[r²SCAN] orthorhombic Co2Lu6Sn (Immm, #71): volume = 23.1 Å³/atom
[r²SCAN] orthorhombic ZnCN2 (zinc cyanamide) (Fdd2, #43): volume = 13.1 Å³/atom; vs experiment: ZnCN2 (I-42d): volume = 13.16 Å³/atom (293 K, diffraction)
[r²SCAN] trigonal As8Mg9Sr3 (P-3m1, #164): volume = 24.2 Å³/atom
[HSE] Ca2TiGeO6 (R3): volume = 11.8 Å³/atom
[HSE] rhombohedral Ba2Li2O6Te (R-3m, #166): volume = 13.5 Å³/atom
[r²SCAN+rVV10] orthorhombic AgK3S2 (Ibam, #72): volume = 30.9 Å³/atom
[r²SCAN] monoclinic Be5MgP4 (P2/m, #10): volume = 13.8 Å³/atom
[GGA-PBE] tetragonal PtTa (P4/mmm, #123): volume = 16.4 Å³/atom
[r²SCAN+U] monoclinic AlCrF5Hg (C2/c, #15): volume = 17.0 Å³/atom
[rev-vdW-DF2] cubic BrITl2 (Fm-3m, #225): volume = 34.3 Å³/atom
[r²SCAN] Ta2NiC (P4/nmm): volume = 12.9 Å³/atom
[r²SCAN] beta-calcium borohydride (P42/m, #84): volume = 8.9 Å³/atom
[r²SCAN] cubic Ru3Sn (Pm-3n, #223), NM calculation: volume = 15.4 Å³/atom
[r²SCAN+U] orthorhombic ZnV2O6 (zinc metavanadate) (C2221, #20): volume = 24.1 Å³/atom; vs experiment: ZnV2O6 (C2): volume = 11.07 Å³/atom (diffraction)
[r²SCAN] tetragonal Ag4Ba3Cu2Ge6 (I4/mmm, #139): volume = 21.9 Å³/atom
[r²SCAN+U] triclinic CrF3Fe2O3 (P-1, #2): volume = 11.4 Å³/atom
[DFT-LDA] chalcopyrite lithium aluminum telluride: volume = 28.4 Å³/atom
[r²SCAN+rVV10] tetragonal Cs2O4Pt (I4/mmm, #139): volume = 24.4 Å³/atom
[GGA-PBE] hexagonal Be3HfIr2 (P6/mmm, #191): volume = 13.1 Å³/atom
[GGA-PBE] cubic AuBrCs2 (Fm-3m, #225): volume = 42.4 Å³/atom
[r²SCAN] GdVRu4Si3 (P4/nmm): volume = 15.0 Å³/atom
[r²SCAN+U] monoclinic Co4Cs3O8 (Cm, #8): volume = 20.4 Å³/atom
[r²SCAN+U] stillwellite-(Ce) (BCeO5Si): volume = 11.4 Å³/atom; vs experiment: volume = 11.34 Å³/atom (diffraction)
[r²SCAN+rVV10] orthorhombic KSiH3 (silylpotassium) (Pnma, #62): volume = 15.3 Å³/atom; vs experiment: volume = 16.26 Å³/atom (diffraction)
[r²SCAN+U] trigonal GaGdO6W (P321, #150): volume = 12.1 Å³/atom
[r²SCAN+rVV10] CsRb2As (P63mc): volume = 43.3 Å³/atom
[r²SCAN] Ta2ReAl (Fm-3m): volume = 16.3 Å³/atom
[r²SCAN+rVV10] CsLiCdTe2 (I-4m2): volume = 33.3 Å³/atom
[vdW-DF-cx] tetragonal H2MgO2 (I41/amd, #141): volume = 6.5 Å³/atom; vs experiment: H2MgO2 (P-3m1): volume = 8.20 Å³/atom (diffraction)
[r²SCAN+rVV10] rhombohedral Br6CuNaPd (R3, #146): volume = 25.4 Å³/atom
[r²SCAN] orthorhombic NaHS (sodium hydrogen sulfide) (Ama2, #40): volume = 22.0 Å³/atom
[r²SCAN+rVV10] cubic ZnIn2S4 (Fd-3m): volume = 21.3 Å³/atom; vs experiment: volume = 21.21 Å³/atom (diffraction)